{"compound": "Pb3Se2Te", "space_group": "P-3m1", "method": "DFT (LDA)", "volume [Å³/atom]": 29.0}
{"compound": "Hg4TeS3", "space_group": "P-43m", "method": "Stillinger-Weber (force field)", "transverse speed of sound in a polycrystal [km/s]": 1.623, "elastic Debye temperature [K]": 180.9}
{"compound": "SnHf3O8", "space_group": "Immm", "method": "r2SCAN+rVV10", "mean electron mass [m_e]": 0.53}
{"compound": "hexagonal close-packed Ba", "method": "PET-MAD-S 1.6 (machine-learned potential)", "volume [Å³/atom]": 65.3, "experiment": "Ba (Im-3m): volume = 63.44 Å³/atom (300 K, diffraction)"}
{"compound": "NbTa2N3", "space_group": "R32", "method": "DFT-PBEsol", "bulk modulus [GPa]": 356}
{"compound": "Ag", "space_group": "Fm-3m", "system": "-1% biaxial strain in the (001) plane", "method": "EAM (force field)", "energy relative to the unstrained cell [meV/atom]": 1.058, "mean in-plane stress, positive in tension [GPa]": -1.025}
{"compound": "A15 V3Ge", "space_group": "Pm-3n", "method": "DFT-PBEsol", "volume [Å³/atom]": 13.0, "experiment": "volume = 13.61 Å³/atom (diffraction)"}
{"compound": "nitratine (NaNO3)", "space_group": "R-3c", "system": "at 2.5 GPa", "method": "HSE06@PBE", "calculated band gap [eV]": 5.27}
{"compound": "ordered Ta0.5Nb0.5N", "space_group": "Pmm2", "method": "r2SCAN+SOC", "density of states within about 0.2 eV of the Fermi level [states/eV per atom]": 0.033}
{"compound": "MoSiC2", "space_group": "R3m", "method": "DFT-PBEsol", "energy of formation [eV/atom]": 0.28}
{"compound": "Al2InN3", "space_group": "P3m1", "system": "+1.5% biaxial strain in the (0001) plane", "method": "DFT-PBEsol", "strain normal to the (0001) plane [%]": -0.697}
{"compound": "Al3PAs2", "space_group": "I-4m2", "method": "DFT-PBE", "volume [Å³/atom]": 22.8}
{"compound": "alpha-cristobalite SiO2", "space_group": "P41212", "system": "at 3 GPa", "method": "HSE06@PBE", "calculated smallest direct gap [eV]": 7.702, "experiment": "SiO2 (P42/mnm) at ambient pressure: optical gap = 8.75 eV (single crystal, 290 K, optical absorption threshold)"}
{"compound": "CsCl-type LiAg", "space_group": "Pm-3m", "method": "DFT-r2SCAN", "electron-phonon coupling constant λ": 0.402, "electrons' mean free path at 300 K [nm]": 14.28}
{"compound": "MoZr2N", "space_group": "P63/mmc", "method": "DFT-r2SCAN", "density of states within about 0.2 eV of the Fermi level [states/eV per atom]": 0.964}
{"compound": "WNb2CN2", "space_group": "P3m1", "method": "DFT-r2SCAN", "remark": "doubtful", "phonon-limited resistivity at 300 K [μΩ cm]": 40.1}